DFT results

ordered Sn0.25Si0.25Ge0.5 (R3m), +3% biaxial strain in the (0001) plane, other dimensions held by PBEsol -> average nearest-neighbor distance 2.498 Å, minimum first-shell distance around Sn 2.625 Å, longest center-to-vertex distance in the Sn coordination polyhedron 2.674 Å
Cs3In2I5 (C2/m) by PBEsol -> heat of formation -1.2 eV atom⁻¹
Ta2V3Mn (R-3m), on the lattice of Zr2V3Mn by PET-OMat-S (machine-learned potential) (remark: without LO-TO splitting) -> highest Γ-point phonon frequency 329 cm-1
ordered Hg0.4Zn0.6Se0.8Te0.2 (R3m), at 2 GPa by Stillinger-Weber (force field) -> lowest zone-center optical phonon frequency (negative if imaginary) 31.79 cm-1
ordered Mg1.5Zn1.5Y2Mn (I4/mmm) by HSE06 -> heat of formation -0.1 eV atom⁻¹
tin (Pm-3n) by r2SCAN (remark: doubtful) -> V/N 28 Å³ per atom [measured: Sn (I41/amd): volume = 27.05 Å³/atom (diffraction)]
CaScCu2Ge2 (P-3m1) by PBEsol -> V/N 18 Å³ per atom
Mo6GaGe (Pm-3) by PET-OMAD-S (machine-learned potential) -> transverse elastic wave velocity in the polycrystal 3.491 km/s, θD from the mean sound velocity 471.6 K
cesium hexafluoroiodate(V) (R-3), -1% biaxial strain in the (10-10) plane by PBEsol -> static k value 8
ordered Hg0.25Zn0.75S0.25Te0.75 (R3m) by PET-OMAD-S+D3(BJ) (machine-learned potential) -> K0 55 GPa
InZr2Ti (P4/mmm) by WC -> average DOS within approximately ±0.2 eV of the Fermi level 0.972 states/eV per atom, average Fermi velocity 2.897 10⁵ m/s
K3TeH (Pm-3m) by r2SCAN -> V/N 30 Å³ per atom
VRuAgZn (F-43m) by optB88-vdW -> net magnetic moment μ 0.3 Bohr magnetons per atom
HfZr3Pt2N2 (P3m1) by vdW-DF-cx -> average DOS within approximately ±0.2 eV of the Fermi level 0.741 states/eV per atom
ordered WSe0.75S0.25Te (Cm) by HSE06+D3(BJ) -> reciprocal of the direction-averaged inverse hole effective mass 1.029 mₑ, arithmetic mean of the Voigt and Reuss shear moduli 46.80 GPa, Hill Young's modulus EH 112.5 GPa, highest Γ-point phonon frequency of the simulation cell 384.6 cm-1, mixing enthalpy with respect to Pm WSeTe and Pm WSTe 2.884 meV per atom, Poisson's ratio νH in the Hill approximation 0.202
GaBiS2 (P2/c) by PBEsol -> average DOS within approximately ±0.4 eV of the Fermi level 0.124 states/eV per atom